Formula & Space group & Case & Theory & Remark & Result & expt. \\
\hline
triclinic AgLu₂O₆Sc & P-1, #2 & - & PBEsol & - & computed bandgap 1.1 eV & - \\
Rb2TlGaCl6 & P4/mmm & - & rev-vdW-DF2 & - & electronic density of states near the Fermi level (within about 0.2 eV) 0.191 states/eV per atom & - \\
cubic Mg₂OSc₆ & Fm-3m, #225 & ε_biax = -3% in the (110) plane & HSE12s & - & computed bandgap 0.0 eV & - \\
hexagonal copper(I) cyanide & P6mm, #183 & - & HSE06 & - & electron effective mass 0.45 m_0 & - \\
trigonal Co₄MoTa & P-3m1, #164 & - & r2SCAN & - & bulk modulus K 212 GPa & - \\
CaSe & Pm-3m & - & GLLB-SC & - & computed min. direct gap 2.310 eV & CaSe (Fm-3m): smallest direct gap 4.9 eV (at an unstated temperature) \\
AlB2N3 & Cm & at 3 GPa & r²SCAN+rVV10 & - & first-shell Al bond distance (max.) 1.955 Å; volumetric change -3.372 % & - \\
Pd2CuSn & P4/mmm & - & PBEsol & - & formation energy from the elements -0.4 eV/atom & - \\
MgCd2Zn2O5 & P1 & - & r2SCAN & - & formation energy from the elements -1.7 eV/atom & - \\
hexagonal C₂InSc₄Sn & P-6m2, #187 & in the unit cell of Ti₄InSnC₂ & HSE06 & - & electronic density of states near the Fermi level (within about 0.2 eV) 0.168 states/eV per atom & - \\
orthorhombic Al₆MoNb & Cmmm, #65 & - & PBEsol & - & electronic density of states near the Fermi level (within about 0.4 eV) 0.359 states/eV per atom & - \\
trigonal Hf₃Se₉TeTi₂ & P3m1, #156 & uniaxially strained by -3% along [11-20] & rev-vdW-DF2 & doubtful: the average over energy may be far from the value at the Fermi level itself, and can even change the other way & electronic density of states near the Fermi level (within about 0.4 eV) 0.276 states/eV per atom & - \\
cubic AuMgY₂ & Fm-3m, #225 & ε_biax = +1% in the (111) plane & PBEsol & - & electronic density of states near the Fermi level (within about 0.2 eV) 0.870 states/eV per atom; ⟨vF⟩ 3.265 10⁵ m/s; ΔE vs. the undeformed cell 1.539 meV/atom; mean in-plane stress σ∥ (positive = tensile) 1.119 GPa & - \\
triclinic C₁₈H₁₂Cl₄ & P-1, #2 & - & HSE06+D3(BJ) & doubtful: the cell isn't fully relaxed & formation energy from the elements 0.0 eV/atom & - \\
hexagonal AgAuCs₂S₂ & P-6m2, #187 & - & vdW-DF3-opt1 & - & formation energy from the elements -0.8 eV/atom & - \\
B2 CoFe & Pm-3m, #221 & - & BEEF-vdW & - & volume per atom 12 Å3/atom & volume 11.66 Å³/atom (diffraction) \\
triclinic S₄SnTe & P-1, #2 & ε_biax = -1% in the (100) plane & revM11 & - & computed min. direct gap 5.900 eV & - \\
Co3CuNi2 & P3m1 & on the lattice of Co3PtNi2 & N12 & - & magnetic moment per atom 1.0 μB/atom & - \\
monoclinic SSb₂Te₂ & P2/m, #10 & - & rev-vdW-DF2 & - & volume per atom 30 Å3/atom & - \\
SrGa2P2 & P63/mmc & - & PBEsol & - & formation energy from the elements -0.7 eV/atom & - \\
BaCuSi & P63/mmc & - & rMS-RPBEl & - & computed bandgap 0.0 eV & - \\
monoclinic Nb₂S₆Sn & C2/m, #12 & - & rVV10 & - & volume per atom 22 Å3/atom & - \\
monoclinic GeNi₅ & C2/m, #12 & (100) in-plane biaxial strain of +2%, no out-of-plane cell relaxation & PBEsol & - & computed bandgap 0.0 eV & - \\
Hf4SnS3Se7 & P3m1 & - & BEEF-vdW & - & computed bandgap 0.3 eV & - \\